Q: What does HSE12 give for AuLi [P213]?
A: The cell volume per atom is 15.5 A^3/atom.

Q: What does EAM (force field) give for ZrAuAl2 [P4/mmm] (remark: doubtful: it relaxed to a cell whose proportions differ from the given one's by over 8%)?
A: The cell volume per atom is 18.9 A^3/atom.

Task: estimate the SOGGA11 result for strontium hafnate [R3̄].
Answer: cell volume per atom 15.6 A^3/atom

Q: What does hybrid DFT (HSE06) give for Nb₃Mn₂Pd [P4/mmm]?
A: The cell volume per atom is 14.9 A^3/atom.

Q: What does r2SCAN+rVV10 give for MgZr₄InC₂ [P6̄m2]?
A: The cell volume per atom is 18.6 A^3/atom.

Q: What does PBEsol+U give for NiHgF₆ [R3̄]?
A: The cell volume per atom is 12.5 A^3/atom.

Task: estimate the OFR2 result for Sr₂CaAl [P4mm].
Answer: cell volume per atom 38.7 A^3/atom

Task: estimate the PET-OMat-S (machine-learned potential) result for TiIrGe [P-6m2].
Answer: cell volume per atom 15.3 A^3/atom

Task: estimate the DFT (r2SCAN) result for ordered Mg₀.₅Zn₀.₅S [P3m1] (at 4 GPa).
Answer: cell volume per atom 20.0 A^3/atom

Task: estimate the DFT (r2SCAN) result for InGa₃PSb₃ [P3m1] (-1% uniaxial strain along [1-100]).
Answer: cell volume per atom 28.0 A^3/atom

Q: What does SG4 give for AlNb₄ [C2/m]?
A: The cell volume per atom is 17.2 A^3/atom.

Task: estimate the hybrid DFT (HSE06) result for MoRu [P4/nmm].
Answer: cell volume per atom 14.7 A^3/atom

Task: estimate the DFT (r2SCAN) result for ZnInGaSe2STe [P1].
Answer: cell volume per atom 26.9 A^3/atom

Task: estimate the DFT (r2SCAN) result for chalcopyrite silver gallium sulfide.
Answer: cell volume per atom 21.5 A^3/atom
When it is measured, the volume is 21.30 Å³/atom (diffraction).

Q: What does r2SCAN+D3(BJ) give for Sr₂AuAs [Fm3̄m]?
A: The cell volume per atom is 27.0 A^3/atom.

Task: estimate the hybrid DFT (HSE06) result for Sr2BiSb2 [Immm].
Answer: cell volume per atom 33.5 A^3/atom